Simulation summary

As measured, LaAlO3 (perovskite, R-3c) has a band gap of 5.6 eV. When LaAlO3 (space group Cmcm) is calculated with DFT (r2SCAN), the theoretical least direct gap is 4.05 eV.

We ran DFT (r2SCAN) on Ba3ZrO5 (space group Pnma) and found that its theoretical least direct gap is 3.54 eV.

We ran hybrid DFT (HSE06) on B2O3 (space group P1) and found that its theoretical least direct gap is 8.45 eV.

Experimentally, NiO (R-3m) has a band gap of 3.5 eV (4 K, optical reflectivity). We ran r2SCAN+U on nickel oxide (space group #194) and found that its theoretical least direct gap is 3.36 eV.

When rubidium borohydride (space group #137) is calculated with hybrid DFT (HSE06), the theoretical least direct gap is 7.27 eV.

We ran hybrid DFT (HSE06) on Mn₂O₃Se₂Y₂ (space group #139) and found that its theoretical least direct gap is 2.79 eV.

We ran hybrid DFT (HSE06) on C₅H₄O₃N₂S₂ (space group #2) and found that its theoretical least direct gap is 3.27 eV.

We ran r2SCAN+rVV10 on Ag₂As₄SiZn₃ (space group #61) and found that its theoretical least direct gap is 0.67 eV.

We ran DFT (r2SCAN) on Cs₃O₈Sb₃ (space group #164) and found that its theoretical least direct gap is 2.23 eV.

When Al₃O₆W (space group #155) is calculated with hybrid DFT (HSE06), the theoretical least direct gap is 2.42 eV and the theoretical band gap with spin-orbit coupling is 1.78 eV.

We ran DFT (r2SCAN) on O₅ScYZr (space group #2) and found that its theoretical least direct gap is 4.47 eV.

When marcasite iron ditelluride (space group #58) is calculated with hybrid DFT (HSE06), the theoretical least direct gap is 1.47 eV.